- RbLiBr2 in Immm: r2SCAN enthalpy of formation -1.96 eV/atom
- monoclinic AsRuSe(100) in No. 4, 11.2 Å film: r²SCAN+rVV10 EA 5.04 eV
- hexagonal titanium germanide (Ti2Ge) in No. 189, (10-10) facet, 11.9 Å film: HSE06 theoretical band gap 0.00 eV
- Sr3InO in Pm-3m, Sn substituting for In, 1 in 7: HSE06 (remark: doubtful: the average over energy may be far from the value at the Fermi level itself, and can even change the other way) DOS within ~0.4 eV of EF 0.506 states/eV per atom
- Zr2Cu2Zn in P4/mbm, Li substituting for Zn, 1 in 6: HSE06 substitution energy E_sub 1.11 eV
- orthorhombic sodium zinc tin sulfide (Na2ZnSn2S6) in No. 43, Sb-on-Sn substitution (SbSn), 1 in 8: r2SCAN (remark: doubtful: the cell, or its vacuum, may be too small for this result) substitution energy E_sub 1.53 eV
- tetragonal intermetallic MgZrRh(100) in No. 129, 13.0 Å film: HSE06 E_vac − EF 3.87 eV
- monoclinic ordered Sn0.25Si0.75 in No. 6, neutral Si vacancy (VSi) (site 9 of 9), 24-atom cell: LDA DOS within ~0.4 eV of EF 0.175 states/eV per atom
- akimotoite (magnesium metasilicate), H-on-O substitution (HO), 1 in 42: HSE06 lattice parameter along the a axis 4.740 Å, lattice parameter c 13.53 Å, average distance from the dopant site to its 3 nearest neighbors 1.931 Å, relative change in volume per atom 0.593 %
- tetragonal intermetallic VPt12Zn3 in No. 123, Ni-on-Pt substitution (Ni(Pt)) (site 2 of 5), 4.17% Ni: N12 DOS within ~0.4 eV of EF 0.845 states/eV per atom
- trigonal scandium indium aluminum nitride (ScIn4AlN6) in No. 156, Zn-on-In substitution (ZnIn) (site 3 of 4), 1 in 16: r²SCAN+D3(BJ) theoretical widest DOS gap near the Fermi level EF 0.903 eV, theoretical energy gap between occupied and unoccupied states 0.000 eV
- monoclinic ordered Mg0.2Cd0.2Zn0.6O in No. 8, neutral O vacancy (VO) (site 5 of 5), 30-atom cell: r2SCAN average nearest-neighbor outward relaxation at the defect site -0.160 Å, largest host-atom relaxation distance 0.355 Å
- cubic palladium copper boride (Pd6Cu2B) in No. 225, Ni-on-Pd substitution (NiPd), 1 in 24: LDA (remark: doubtful: it includes the strain energy of another functional's geometry) substitution energy E_sub 0.43 eV
- Ag9Cu in P4/m, (110) surface, 4.5 Å film: r2SCAN (remark: doubtful: the k-mesh, or the interpolation on it, may be too coarse) DOS within ~0.2 eV of EF 0.232 states/eV per atom
- rhombohedral ClHOTh in No. 166, neutral O vacancy (VO), 32-atom cell: DD-r²SCANH theoretical widest DOS gap near the Fermi level EF 3.520 eV, theoretical energy gap between occupied and unoccupied states 2.188 eV
- monoclinic copper germanide (Cu5Ge) in No. 12, (100) facet, 7.6 Å film: HSE06 theoretical band gap 0.00 eV
- tetragonal ordered HgS0.4Se0.4Te0.2(100) in No. 119, 8.7 Å film: r2SCAN average nearest-neighbour interatomic distance 2.579 Å, extent of the slab's atomic coordinates along the surface normal 7.376 Å, shortest interatomic contact 2.490 Å
- ScMn6Sn6 in P6/mmm, In substituting for Sn (site 3 of 3), 1 in 18: PBEsol substitution energy E_sub 0.64 eV
- tetragonal intermetallic HfTiAuCu in No. 99, Co-on-Cu substitution (CoCu), 25% Co: LDA DOS within ~0.4 eV of EF 0.725 states/eV per atom
- stannite Cu2CdGeSe4 in I-42m: TPSSh theoretical energy gap between occupied and unoccupied states 0.542 eV
- Pd2Ni3GeSi3 in Amm2: LDA DOS within ~0.4 eV of EF 0.358 states/eV per atom
- tetragonal intermetallic Fe4Pt5Ni(110) in No. 123, 7.6 Å film: r2SCAN E_vac − EF 4.95 eV
- tetragonal barium copper gold oxide (Ba2CuAuO4) in No. 123: r2SCAN lattice parameter along the a axis 3.829 Å, lattice parameter c 9.183 Å, density ρ 7.390 g cm⁻³, average nearest-neighbour interatomic distance 2.152 Å, average distance between Cu and its 4 nearest neighbours 1.914 Å
- monoclinic LaVO4 (lanthanum vanadate) in No. 14, Ce-on-La substitution (Ce(La)), 1 in 4: HSE06 (remark: doubtful) theoretical widest DOS gap near the Fermi level EF 2.693 eV [expt.: undoped LaVO4 (monoclinic monazite, P21/c): band gap 3.5 eV (powder)]